Compound	Symmetry	System	Functional	Remark	Result	measured
ordered Ge<sub>0.75</sub>Sn<sub>0.25</sub>	R3m	-	SevenNet-l3i5 (machine-learned potential)	-	ΔH<sub>f</sub> 0.02 eV/atom	-
ThAu	Cmcm	(001) biaxial strain, ε = +1%	r2SCAN+SOC	-	calculated electronic band gap 0.00 eV	-
Sn<sub>3</sub>SSe<sub>2</sub>	Immm	-	GGA-PBEsol	without LO-TO splitting	highest Γ-point phonon frequency 181 1/cm	-
InGaN2	P3m1	-	MACE-MPA-0 (machine-learned potential)	-	second-order elastic constant C<sub>44</sub> 51.86 GPa; Hill-averaged Poisson ratio 0.275; H<sub>V</sub> (empirical estimate) 9.368 GPa; longitudinal sound speed in the polycrystalline material 5.595 km/s; S-wave velocity of the polycrystalline material 3.118 km/s; θ<sub>D</sub>^el 430.7 K	-
InGa<sub>3</sub>Al<sub>2</sub>N<sub>6</sub>	P-4m2	-	GGA-PBE	-	G<sub>VRH</sub> 93.87 GPa; E<sub>Hill</sub> 237.6 GPa; second-order elastic constant C<sub>11</sub> 326.2 GPa; second-order elastic constant C<sub>12</sub> 48.87 GPa; second-order elastic constant C<sub>13</sub> 132.4 GPa	-
Y<sub>2</sub>AlSi<sub>2</sub>	Immm	-	GGA-PBEsol	-	mean atomic volume 19.8 Å³/atom	volume = 20.17 Å³/atom (diffraction)
RuRhAl<sub>2</sub>	P2/m	-	PET-MAD-S 1.6 (machine-learned potential)	-	ΔH<sub>f</sub> -0.99 eV/atom	-
PbCdTe<sub>2</sub>	Cm	-	r2SCAN+rVV10	-	mean atomic volume 34.3 Å³/atom	-
PbCdS<sub>2</sub>	P4/mmm	-	GGA-PBEsol	-	mean atomic volume 22.7 Å³/atom	-
Sb<sub>2</sub>Se<sub>2</sub>Te	-	nanosheet, strained -0.8% along both in-plane axes	PBE+D3(BJ)	-	conduction-band effective mass 0.12 m0	-
TiW	Cmmm	uniaxial [010] strain of -3%	EAM (force field)	without LO-TO splitting	highest Γ-point phonon frequency 285 1/cm	-
LiInO2	I41/amd	+1.2% biaxial strain in the (001) plane	GGA-PBE	-	calculated direct band gap 2.572 eV	-
ZrSiC2	P3m1	-	GLLB-SC	doubtful	m<sub>h</sub>* (harmonic average over directions) 3.885 m0	-
H<sub>2</sub>TaNbO<sub>6</sub>	C2/c	-	GGA-PBE	-	calculated direct band gap 3.795 eV	-
HgBe<sub>7</sub>Te<sub>8</sub>	Pm	-	SevenNet-0 (machine-learned potential)	-	bulk modulus B 52 GPa	-
BaTiO<sub>3</sub>	Amm2	uniaxial [100] strain of +3%	GLLB-SC	-	m<sub>h</sub>* (harmonic average over directions) 1.465 m0	-